First-principles data

## HgBe3S3Se (space group R3m)
HISS results
calculated smallest valence-to-conduction band gap at the same k-point: 2.642 eV

## Li3Ti3Ir3SnSi2 (space group Imm2), +1.5% biaxial strain in the (100) plane
DFT (r2SCAN) results
calculated smallest valence-to-conduction band gap at the same k-point: 1.246 eV

## Al2CO (space group I-42d), +2% uniaxial strain along [100], other dimensions held
mBJ results
calculated smallest valence-to-conduction band gap at the same k-point: 3.345 eV

## NaHgSbS4 (space group I-4)
r2SCAN+SOC results
calculated smallest valence-to-conduction band gap at the same k-point: 2.071 eV

## AuRhO2 (space group P63/mmc)
r2SCAN-L results
calculated smallest valence-to-conduction band gap at the same k-point: 1.215 eV

## Li3H3I2ClBr3 (space group Cm), +1% equibiaxial strain in (001), other strain components zero
hybrid DFT (HSE06) results
calculated smallest valence-to-conduction band gap at the same k-point: 5.271 eV

## InAl3P3As (space group Amm2)
LMBJ results
calculated smallest valence-to-conduction band gap at the same k-point: 1.717 eV

## Al3AsSb2 (space group P3m1), under an applied pressure of 0.5 GPa
DFT-PBEsol results
calculated smallest valence-to-conduction band gap at the same k-point: 0.409 eV

## In3Al2As3Sb2 (space group R3m), (10-10) biaxial strain, ε = -1.5%
hybrid DFT (HSE06) results
calculated smallest valence-to-conduction band gap at the same k-point: 0.197 eV
strain energy per atom: 4.887 meV atom⁻¹
avg. in-plane stress (+ = tension): -1.804 GPa

## HfMnCoGe (space group F-43m)
WC results
remark: doubtful: the gap is so narrow that the bands may be crossed or inverted
calculated smallest valence-to-conduction band gap at the same k-point: 0.093 eV

## Ga3BP4 (space group P-4m2)
optB88-vdW results
calculated smallest valence-to-conduction band gap at the same k-point: 0.765 eV

## BeMg2Zn2Te5 (space group R3m), +1.2% [1-100] uniaxial strain
hybrid DFT (HSE06) results
calculated smallest valence-to-conduction band gap at the same k-point: 2.594 eV

## BaSnF6 (space group Fm-3m), +1.6% equibiaxial strain in (001), other strain components zero
DD-r2SCANH+SOC results
calculated smallest valence-to-conduction band gap at the same k-point: 12.78 eV

## α-Ga2O3 (space group R-3c), -2.4% biaxial strain in the (10-10) plane
hybrid DFT (HSE06) results
calculated smallest valence-to-conduction band gap at the same k-point: 5.061 eV
measured: unstrained Ga2O3 (α (corundum), R-3c): smallest direct gap = 5.3 eV

## Sc3InN4 (space group C2/m)
hybrid DFT (HSE06) results
calculated smallest valence-to-conduction band gap at the same k-point: 2.429 eV

## La2ZnTiO6 (space group R-3)
hybrid DFT (HSE06) results
calculated smallest valence-to-conduction band gap at the same k-point: 4.937 eV
measured: La2ZnTiO6 (P21/c): band gap = 3.9 eV (powder, diffuse reflectance)

## ScAuSe2 (space group R-3m)
DFT-PBEsol results
calculated smallest valence-to-conduction band gap at the same k-point: 1.123 eV

## Sn5S2Se2Te (space group R3m)
GW (G0W0 from r2SCAN) results
remark: doubtful
calculated smallest valence-to-conduction band gap at the same k-point: 0.344 eV

## CsRb2TcO4 (space group I-4)
hybrid DFT (HSE06) results
calculated smallest valence-to-conduction band gap at the same k-point: 2.533 eV

## Rb3NbSeTe3 (space group R3m), (0001) biaxial strain, ε = +1.2%
GW (G0W0 from r2SCAN) results
calculated smallest valence-to-conduction band gap at the same k-point: 2.694 eV

## CsInO2 (space group R-3m)
PBEsol+D3 results
calculated smallest valence-to-conduction band gap at the same k-point: 2.138 eV

## AgPN2 (space group I-42d), under an applied pressure of 4 GPa
hybrid DFT (HSE06) results
calculated smallest valence-to-conduction band gap at the same k-point: 4.285 eV

## Fr2BaCl4 (space group I4/mmm), in the Fr2PbCl4 lattice
HISS results
calculated smallest valence-to-conduction band gap at the same k-point: 6.407 eV

## InGa5Sb6 (space group P-4m2)
DFT (r2SCAN) results
calculated smallest valence-to-conduction band gap at the same k-point: 0.257 eV